Computed values

Formula & Symmetry & Case & experimental value & Functional & Result \\
\hline
BiAl4Se5 & Amm2 & - & - & DFT-HSE06 & calculated minimum direct energy gap 2.21 eV \\
HfBe2 & P6/mmm, No. 191 & non-spin-polarized & - & DFT-r2SCAN & average volume per atom 13.1 A^3/atom \\
MnTiO2F4 & P1 & - & - & r2SCAN+U & heat of formation -2.84 eV/atom \\
KCdAu3(CN)6 & P312, No. 149 & - & volume = 19.37 Å³/atom (100 K, diffraction) & DFT-r2SCAN & average volume per atom 19.7 A^3/atom \\